First-principles data

With DFT (PBEsol), we obtain for ordered Ba1.5Sr0.5HfSe0.5S3.5 (No. 1) (remark: doubtful) a hole effective mass (harmonic mean over directions) of 2.074 m_e.
With DFT (PBEsol), we obtain for Au2CdI4 (No. 121) (remark: doubtful) an orientationally averaged electronic relative permittivity ε_r,∞ of 6.909 and a n_∞ (orientational average) of 2.628.
Calculations on Hf3N4 (No. 12) with DSH+SOC yield a theoretical energy gap of 2.08 eV. Experiment gives Hf3N4 (I-43d) a band gap of 2.05 eV (soft X-ray absorption and emission spectroscopy).
With DFT (PBEsol), we obtain for ThSi2-type YSi2 (No. 141) (+1.5% (001) biaxial strain, out-of-plane dimension fixed) (remark: without LO-TO splitting) a highest Γ-point phonon frequency of 418 1/cm.
Calculations on BeCu2BrCl3 (No. 8) (-2.4% (010) biaxial strain, out-of-plane dimension fixed) with r2SCAN meta-GGA yield a strain-induced change in total energy of 6.134 meV atom⁻¹ and an average in-plane stress (σ_xx + σ_yy)/2 (tensile > 0) of -2.044 GPa.
Calculations on MgAl2O4 spinel (No. 227) (-1% axial strain in the [110] direction) with HISS yield a theoretical energy gap of 8.38 eV.
Calculations on cinnabar (HgS) (No. 154) (ε_biax = -0.8% in the (11-20) plane) with HSE06+D3(BJ) (remark: without LO-TO splitting) yield a highest Γ-point phonon frequency of 349 1/cm. Experimentally, unstrained HgS (P3121) has a highest zone-centre phonon of 342 cm⁻¹ (Raman and infrared spectroscopy).
Calculations on Sr3BAsO3 (P63/mmc) (on the lattice of Ca3BAsO3) with LMBJ yield a theoretical energy gap of 3.08 eV.
With r2SCAN+D3(BJ), we obtain for Ra2AuInO4 (No. 123) (ε_biax = -0.75% in the (110) plane) a volume per atom of 18.7 Å^3/atom.
Calculations on Ni4MnCu3 (Fmm2) with r2SCAN meta-GGA (remark: doubtful: the cell and its end members may not have kept one structure) yield an energy of mixing ΔE_mix (reference states: NiCu and NiMn, both in space group Pmmn) of -130.8 meV atom⁻¹.
Calculations on CdBe3SeTe3 (No. 38) with PET-OMat-S+D3(BJ) (machine-learned potential) yield a volume per atom of 23.4 Å^3/atom.
Calculations on In2Al2PAs3 (P-4m2) (+2% biaxial strain in the (110) plane) with rev-vdW-DF2 yield a theoretical lowest direct band-gap energy E_dir of 0.388 eV.
With HSE06 hybrid DFT, we obtain for Na3AgO2 (No. 72) a theoretical energy gap of 2.28 eV.
Calculations on wurtzite ZnO (ε_biax = -2.25% in the (10-10) plane) with AM05 yield a theoretical energy gap of 0.79 eV. Measurements on unstrained ZnO (P63mc) find a band gap of 3.34 eV.
With HSE06 hybrid DFT, we obtain for CrB-type ScSi (Cmcm) (remark: without LO-TO splitting) a highest Γ-point phonon frequency of 401 1/cm.
With DFT (PBEsol), we obtain for Mg2ZrS3O (No. 8) a static dielectric constant ε_0 of 13.5.